DFT results

Li2PdI6O18 (P3) by r²SCAN -> I–O nearest-neighbor distance 1.79 Å, Pd–O nearest-neighbor distance 1.99 Å, Li–O nearest-neighbor distance 2.11 Å
HfNiAsO6 (P42nm) by HSE06 -> largest absolute integrated magnetization in any Ni atomic sphere 0.99 μ_B
ZnLa2Si3 (Fmmm) by r²SCAN -> theoretical energy gap 0.00 eV
TiV2Pt (P42/mmc) by r²SCAN -> plasma energy 3.04 eV, rms band velocity at the Fermi level 2.67 ×10⁵ m/s, bulk resistivity × electron mean free path 15.2 ×10⁻¹⁶ Ω m², plasma frequency along the direction where it is lowest 2.60 eV, highest plasma frequency ω_p in any direction 3.77 eV, ρλ product along the best axis 9.95 ×10⁻¹⁶ Ω m²
Cs3RbPu2Br9 (C2/m) by r2SCAN+U -> band center ε_5f − E_F of occupied Pu states -1.41 eV, number of electrons in occupied 4p states per Br atom 5.5, band center ε_4p − E_F of occupied Br states -4.38 eV
Ni4TaP2 (P42/mnm) by r²SCAN -> absorptive part of the interband relative permittivity at 3 eV 13, absorptive part of the interband relative permittivity at 5 eV 9.2
ordered CaIrIn0.5Al1.5 (Cm) by r²SCAN -> main component V_zz of the EFG tensor at In 9.56 ×10²¹ V/m², In quadrupolar asymmetry parameter η_Q 0.36, magnitude of C_Q(In) 178 MHz, position of the highest-frequency peak in the indium NQR spectrum 29.4 MHz
Zn2Au5Cu2 (C2/m) by r²SCAN -> ΔH_f -0.12 eV/atom
YbO2H2Cl (Pnma) by r2SCAN+rVV10 -> volume 11.3 Å³ per atom; vs experiment: volume = 11.65 Å³/atom (140 K, diffraction)
Cs2Pd2UTe4 (C2/m) by r2SCAN+rVV10 -> volume 32.6 Å³ per atom
VHfCe2N5 (Cmc21) by r²SCAN -> plasma energy 1.44 eV, rms band velocity at the Fermi level 1.38 ×10⁵ m/s, bulk resistivity × electron mean free path 41.5 ×10⁻¹⁶ Ω m², plasma frequency along the direction where it is lowest 0.54 eV, highest plasma frequency ω_p in any direction 1.95 eV, ρλ product along the best axis 21.6 ×10⁻¹⁶ Ω m²
goethite (FeO2H) by r2SCAN+U -> compression modulus 122 GPa; vs experiment: bulk modulus = 111 GPa (compression to 24.5 GPa at room temperature)
NaAlNb(PO4)3 (R3c) by r²SCAN -> number of electrons in occupied 2p states per O atom 5.0, O 2p-band center vs. VBM (occupied states) -3.16 eV
CdKAsBr6 (P312) by r2SCAN+rVV10 -> avg. Bader charge (K) 0.85 e, avg. Bader charge (Cd) 1.10 e, avg. Bader charge (As) 1.08 e, avg. Bader charge (Br) -0.51 e
AlYH6 (R-3m) by r2SCAN shifted to the HSE06 gap -> refractive index n (λ → ∞) 2.35, ε_∞ 5.53, index of refraction at 589 nm 2.48, birefringence in the long-wavelength limit 0.004, birefringence at 589 nm 0.006, V_d 14
C6H5IO (P21/c) by r2SCAN+rVV10 -> number of electrons in occupied 5p states per I atom 3.7, I 5p-band center vs. VBM (occupied states) -3.42 eV
Pt6NiHf (P4/mmm) by r²SCAN -> Pt–Pt nearest-neighbor distance 2.75 Å, Ni–Pt nearest-neighbor distance 2.76 Å, Hf–Pt nearest-neighbor distance 2.79 Å
W4TaHf (F-43m) by r²SCAN -> absorptive part of the interband relative permittivity at 3 eV 25, absorptive part of the interband relative permittivity at 5 eV 12
Al9TaSc2 (P4/mmm) by r²SCAN -> avg. Bader charge (Sc) 1.25 e, avg. Bader charge (Ta) -1.05 e, avg. Bader charge (Al) -0.16 e
Sn2Cu4Hf3 (P-62m) by r²SCAN -> theoretical E_g (with SOC) 0.00 eV
CuRh2Y3 (P4/mmm) by r²SCAN -> absorptive part of the interband relative permittivity at 3 eV 8.5, absorptive part of the interband relative permittivity at 5 eV 10
Sc8SiAs3Te4 (R-3m) by r²SCAN -> N(E_F) including spin-orbit coupling 0.42 per eV per atom
C15H10F3NO2 (P21) by r2SCAN+rVV10 -> number of electrons in occupied 2p states per C atom 2.7, C 2p-band center vs. VBM (occupied states) -5.21 eV, number of electrons in occupied 1s states per H atom 0.7, H 1s-band center vs. VBM (occupied states) -5.68 eV, number of electrons in occupied 2p states per O atom 4.3, O 2p-band center vs. VBM (occupied states) -3.64 eV
ZnBaAsO (P-3m1) by r²SCAN -> ΔH_f -1.52 eV/atom